| Formula | Space group | System | Method | Remark | Result | measured |
|---|---|---|---|---|---|---|
| Au₆Si | R3̄, no. 148 | - | PBEsol+SOC | - | volume per atom 16.7 A^3/atom | - |
| TaPd | P4/nmm | Ga substituting for Pd, 1 in 16 | SCAN+rVV10 | doubtful: it includes the strain energy of another functional's geometry | ΔE_sub 0.56 eV | - |
| Bi₄Ta₂O₁₁ | P1̄, no. 2 | Se_O (site 4 of 11), 1 of 22 replaced | r²SCAN | - | calculated largest gap near E_F 2.798 eV; calculated HOMO-LUMO gap 2.798 eV | - |
| CaPtPdGa2 | P4/nmm | - | r²SCAN | - | length of lattice vector a 4.146 Å; c lattice constant 10.84 Å | - |
| ordered Mg₀.₅Cd₀.₂₅Zn₀.₂₅Te(112̄0) slab | R3m, no. 160 | 9.0 Å slab | HISS | - | VBM depth below vacuum 6.33 eV | - |
| Co₄NiIn₅ | P4/mmm, no. 123 | - | MACE-MPA-0 (machine-learned potential) | - | formation energy 0.08 eV per atom | - |
| YPtP(112̄0) slab | P6̄m2, no. 187 | 12.2 Å slab | v2-sregTM | - | calculated energy gap 0.00 eV | - |
| HfPo | Fm-3m | (001) surface, 8.9 Å film | HSE06 | doubtful | N(E) within ~0.2 eV of E_F 1.121 states/eV per atom | - |
| ordered PbCdS₁.₅Te₀.₅(0 1 0) slab | Cm, no. 8 | 4.1 Å slab | HSEsol+SOC | - | VBM depth below vacuum 5.75 eV | - |
| Sr2Rh4AgSb3 | P-4m2 | Au substituting for Rh (site 1 of 3), 1 in 16 | optB88-vdW | doubtful: it includes the strain energy of another functional's geometry | ΔE_sub 0.42 eV | - |
| ordered Sr₀.₂Ca₀.₈S(1 0 0) slab | C2/m, no. 12 | 5.8 Å slab | PBEsol+D3(BJ) | - | VBM depth below vacuum 4.10 eV | - |
| CaRuC | P4/nmm | - | HISS | - | volume per atom 19.1 A^3/atom | - |
| Y₂Ge₃N₄O₃(1 0 0) slab | P4̄2₁m, no. 113 | 7.8 Å slab | r2SCAN+D3(BJ) | - | CBM depth below vacuum 3.65 eV | - |
| Hf₂Zr₂WC₅ | R3m, no. 160 | Ti_Hf (site 2 of 2), 25% Ti doping | r2SCAN+SOC | - | N(E) within ~0.4 eV of E_F 0.213 states/eV per atom | - |
| NbTe4 | C2/c | Au substituting for Nb, 1 in 6 | r²SCAN | doubtful: it includes the strain energy of another functional's geometry | ΔE_sub 2.87 eV | - |
| PdNiIn₃(112̄0) slab | P3̄m1, no. 164 | 4.4 Å slab | GGA-PBEsol | - | surface energy per unit area 1.01 J m⁻² | - |
| Fe₂Pd₉Bi | P4/mmm, no. 123 | Cu_Pd (site 2 of 4), 1 of 18 replaced | GGA-PBEsol | - | length of lattice vector a 3.904 Å; c lattice constant 11.69 Å; mean distance between the dopant and its 12 nearest neighbours 2.689 Å; ΔV_atom/V_atom -0.764 % | - |
| Ni₂AlGe₃ | C222₁, no. 20 | - | HSE06 | - | N(E) within ~0.4 eV of E_F 0.199 states/eV per atom | - |
| SrAg₂Zn | R3m, no. 160 | neutral Agᵢ, 32-atom host supercell | r²SCAN | - | largest host-atom relaxation distance 0.651 Å | - |
| ZnAl | P4/nmm | neutral O interstitial, 32-atom cell, Al-rich | WC | doubtful: it includes the strain energy of another functional's geometry | formation energy E_f -3.59 eV | - |
| SrLa₂Mg₃Pd₆Hg₃ | F222, no. 22 | - | mBEEF | doubtful: it includes the strain energy of another functional's geometry | energy relative to the composition-weighted average of SrMgPd₂Hg and LaMgPd₂Hg in their I4̄m2 forms 5.689 meV atom⁻¹ | - |
| Li2RaSiS4 | I-42m | neutral S-on-Si antisite, 32-atom cell | HSE06 | - | calculated largest gap near E_F 1.805 eV; calculated HOMO-LUMO gap 1.805 eV | - |
| Ag2FeSiS4 | Pc | In substituting for Si, 1 in 4 | LDA | doubtful: it includes the strain energy of another functional's geometry | ΔE_sub 0.54 eV | - |
| CdMnBr₄ | R3̄m, no. 166 | - | rev-vdW-DF2 | - | highest spin moment of any atom 4.415 Bohr magnetons | - |
| Ga₂Al₄N₅P | P3m1, no. 156 | neutral P_Al (site 4 of 4), 36-atom host supercell | r²SCAN | - | N(E) within ~0.4 eV of E_F 0.051 states/eV per atom | - |
| gadolinium trifluoride | Pnma, no. 62 | - | N12 | - | magnetic moment per atom 1.75 μB per atom | saturation moment per atom = 1.75 μB (powder, 2 K, VSM magnetometry) |
| VNiGe(1 0 0) slab | P2₁/m, no. 11 | 10.9 Å slab | r²SCAN | - | workfunction 4.31 eV | - |
| HfMo₂N₃(101̄0) slab | P6₃22, no. 182 | 4.3 Å slab | HSE06 | doubtful: it includes the strain energy of another functional's geometry | surface energy per unit area 2.61 J m⁻² | - |
| PbSn₂S₃(112̄0) slab | P3̄m1, no. 164 | 6.1 Å slab | GGA-PBEsol | - | mean NN distance 2.703 Å; height difference between the highest and lowest nuclei in the film 3.945 Å; smallest interatomic separation 2.615 Å | - |
| NiTeO4 | Imma | neutral Ni vacancy, 24-atom cell, from the pure elements | r2SCAN+rVV10 | not the ground state; doubtful: it includes the strain energy of another functional's geometry | formation energy E_f 3.19 eV | - |
| ordered Sn₀.₂₅Si₀.₇₅(0 1 0) slab | Imm2, no. 44 | slab thickness 19.8 Å, H-passivated | HSE06 | - | calculated lowest direct bandgap 0.799 eV | - |
| hafnium trisulphide | P2₁/m, no. 11 | Mo_Hf, 1 of 8 replaced | rVV10 | doubtful | calculated largest gap near E_F 0.534 eV | undoped HfS3 (monoclinic P2_1/m, P21/m): band gap = 2.45 eV (single crystal, UV-VIS absorption) |